DFT results

orthorhombic FeCoTe2 (Imm2, no. 44)
functional: SevenNet-l3i5 (machine-learned potential)
average volume per atom: 17.4 Å3/atom

orthorhombic In2AlAs2Sb (Imm2, no. 44)
functional: SevenNet-0+D3(BJ) (machine-learned potential)
average volume per atom: 28.5 Å3/atom

tetragonal thallium tetrafluoroaluminate (TlAlF4) (P4/mmm, no. 123)
functional: GGA-PBEsol
average volume per atom: 14.0 Å3/atom
experiment: volume 14.23 Å³/atom (diffraction)

cubic cadmium(II) selenide (F-43m, no. 216)
functional: PBE+D4
average volume per atom: 28.7 Å3/atom
experiment: CdSe (P63mc): volume 28.05 Å³/atom (diffraction)

orthorhombic PtPdGe2 (Pmn21, no. 31)
functional: GGA-PBEsol
average volume per atom: 16.0 Å3/atom

C15 MgCu2
functional: DFT-LDA
average volume per atom: 13.4 Å3/atom
experiment: volume 14.42 Å³/atom (diffraction)

triclinic Sc2InGaAl4O12 (P1, no. 1)
functional: GGA-PBEsol
average volume per atom: 11.1 Å3/atom

InGaAl2Se2S4 (Pm)
functional: PET-OMat-S (machine-learned potential)
average volume per atom: 25.4 Å3/atom

monoclinic AlIn3GaP5 (Pm, no. 6)
functional: GGA-PBE
average volume per atom: 24.1 Å3/atom

orthorhombic Mg2Hg2SeTe3 (Pmm2, no. 25)
functional: MACE-MPA-0 (machine-learned potential)
average volume per atom: 34.1 Å3/atom

tetragonal ZrGeTe (P4/nmm, no. 129)
functional: GGA-PBEsol
average volume per atom: 21.1 Å3/atom
experiment: volume 21.42 Å³/atom (diffraction)

triclinic Ta5NbCN2 (P1, no. 1)
functional: GGA-PBE
average volume per atom: 13.6 Å3/atom

monoclinic Hf2ZrS4Te2 (C2/m, no. 12)
functional: PBE+D3(BJ)
average volume per atom: 25.0 Å3/atom

rhombohedral LaY2H6F3 (R-3m, no. 166)
functional: SevenNet-l3i5 (machine-learned potential)
average volume per atom: 15.0 Å3/atom

monoclinic VWO4 (Pc, no. 7)
functional: GGA-PBE
average volume per atom: 10.2 Å3/atom

MoSSe (P-3m1)
functional: PBE+D3(BJ)
average volume per atom: 18.5 Å3/atom

orthorhombic Ge2N2O (Cmc21, no. 36)
functional: MACE-MPA-0+D3(BJ) (machine-learned potential)
average volume per atom: 13.8 Å3/atom
experiment: volume 13.68 Å³/atom (diffraction)

tetragonal Sr2Pb3 (P4/mbm, no. 127)
functional: GGA-PBE
average volume per atom: 35.7 Å3/atom
experiment: volume 34.18 Å³/atom (293 K, diffraction)

rhombohedral Li3In2 (R-3m, no. 166)
functional: GGA-PBE
average volume per atom: 19.3 Å3/atom
experiment: volume 19.18 Å³/atom (diffraction)

monoclinic Co2PtNi4 (C2/m, no. 12)
functional: GGA-PBE
average volume per atom: 11.8 Å3/atom

triclinic InB2Al3N6 (P1, no. 1)
functional: GGA-PBE
average volume per atom: 10.3 Å3/atom

TiO2 (P3121)
functional: rigid-ion Morse (force field)
average volume per atom: 19.2 Å3/atom
experiment: TiO2 (P42/mnm): volume 10.39 Å³/atom (diffraction)

tetragonal barium tellurate (BaTeO4) (I41/a, no. 88)
functional: MACE-MPA-0 (machine-learned potential)
average volume per atom: 18.0 Å3/atom
experiment: BaTeO4 (P21/c): volume 16.71 Å³/atom (295 K, diffraction)

hexagonal cadmium(II) telluride
functional: MACE-MPA-0 (machine-learned potential)
average volume per atom: 36.9 Å3/atom
experiment: CdTe (F-43m): volume 34.01 Å³/atom (diffraction)